K3TmSi2O7 (P63/mcm): calculated and measured properties

Volume: expt.: 15.24 Å³/atom (diffraction) | calculated: r2SCAN 15.11 Å³/atom